DFT results

With r2SCAN+D4, we obtain for Rb2Zn3(SeO3)4 in P21/c a lattice constant a of 14.083 Å, a lattice constant b of 6.999 Å, a lattice constant c of 14.644 Å and a cell angle β of 94.33 degrees. With BEEF-vdW, we obtain for rock-salt VN in Fm-3m a lattice constant a of 4.136 Å. Experiment gives it a = 4.137 Å (fcc). Calculations on YbAgGe in P-62m with OFR2 yield a lattice constant a of 7.025 Å and a lattice constant c of 4.213 Å. Measurements on it find a = 7.052, c = 4.139 Å (diffraction). Calculations on chromium dichloride in Pnnm with r2SCAN0 yield a lattice constant a of 6.052 Å, a lattice constant b of 6.680 Å and a lattice constant c of 3.486 Å. Experimentally, it has a = 6.624, b = 5.974, c = 3.488 Å (X-ray powder diffraction, on the paper's own axes). Calculations on rhombohedral antimony(III) iodide with BLYP (remark: it relaxed far from the starting structure) yield a lattice constant a of 8.475 Å and a lattice constant c of 35.816 Å. When it is measured, a = 7.505, c = 20.966 Å (rhombohedral, 300 K, hexagonal setting, synchrotron powder XRD). Calculations on KTA (KTA) with DFT-PBE yield a lattice constant a of 13.323 Å, a lattice constant b of 6.668 Å and a lattice constant c of 10.911 Å. In experiments on it, a = 13.103, b = 6.558, c = 10.746 Å (293 K, diffraction, on the paper's own axes). Calculations on NaBa₂Cu₃S₅ in C2/m with DFT-PBE yield a lattice constant a of 16.617 Å, a lattice constant b of 5.572 Å, a lattice constant c of 10.419 Å and a cell angle β of 98.46 degrees. With BLYP, we obtain for ThRh₃ in Pm-3m a lattice constant a of 4.212 Å. In experiments on it, a = 4.139 Å (Cu3Au type). With r2SCAN0, we obtain for sinoite (disilicon dinitride oxide) a lattice constant a of 8.845 Å, a lattice constant b of 5.478 Å and a lattice constant c of 4.836 Å. In experiments on it, a = 8.871, b = 5.491, c = 4.85 Å (diffraction, on the paper's own axes). With MS2, we obtain for monoclinic dibarium titanate a lattice constant a of 6.137 Å, a lattice constant b of 7.670 Å, a lattice constant c of 11.850 Å and a cell angle β of 117.42 degrees. With optB88-vdW, we obtain for L10 PtHg a lattice constant a of 3.027 Å and a lattice constant c of 3.957 Å. Measurements on it find a = 2.971, c = 3.825 Å (diffraction). Calculations on Cs2CuNbSe4 in Fddd with revPBE yield a lattice constant a of 5.885 Å, a lattice constant b of 15.449 Å and a lattice constant c of 27.159 Å. In the lab, it shows a = 5.804, b = 14.486, c = 25.418 Å (293 K, X-ray diffraction, on the paper's own axes).